Computed values

HgIn$_{2}$PbCl$_{4}$ (C2/m, no. 12), (010)-oriented surface, 4.3 Å slab / r2SCAN meta-GGA / conduction band minimum below the vacuum level 2.8 eV
YHOSe (P21/m), (010) surface, 11.8 Å film / r2SCAN+D3(BJ) / conduction band minimum below the vacuum level 2.3 eV
Hf$_{2}$CN$_{4}$ (P$\bar{3}$m1, no. 164), (10$\bar{1}$1)-oriented surface, 8.5 Å slab / HSE06 hybrid DFT / conduction band minimum below the vacuum level 2.3 eV
K2NiF6 (Fm-3m), (110) surface, 11.4 Å film / HSE06 hybrid DFT / conduction band minimum below the vacuum level 5.6 eV
B$_{5}$P$_{2}$AsSb$_{2}$ (C2, no. 5), (100)-oriented surface, 11.5 Å slab / SCAN / conduction band minimum below the vacuum level 4.5 eV
rock-salt PbTe (Fm-3m), (110) surface, 13.7 Å film / DFT (PBEsol) / conduction band minimum below the vacuum level 4.0 eV [measured: PbTe (Fm-3m): electron affinity 4.6 eV (photoemission)]
In7GaSe5S3 (Pm), sheet, 1 layer / r2SCAN+D3(BJ) (remark: doubtful) / conduction band minimum below the vacuum level 4.2 eV
corundum-type In$_{2}$S$_{3}$, (10$\bar{1}$0)-oriented surface, 7.6 Å slab / r2SCAN+D4 / conduction band minimum below the vacuum level 4.7 eV
BaSrPBr (R3m, no. 160), (11$\bar{2}$0)-oriented surface, 4.5 Å slab / DFT (PBEsol) / conduction band minimum below the vacuum level 1.9 eV
SnPO$_{3}$F (P2$_{1}$/c, no. 14), sheet, thickness 1 layer / DFT-LDA / conduction band minimum below the vacuum level 3.2 eV
Sr$_{2}$SiO$_{4}$ (Fddd, no. 70), (010)-oriented surface, 12.7 Å slab / HISS / conduction band minimum below the vacuum level 1.9 eV
CoTeBr (C2/m, no. 12), sheet, 5 monolayers / DFT-LDA / conduction band minimum below the vacuum level 4.8 eV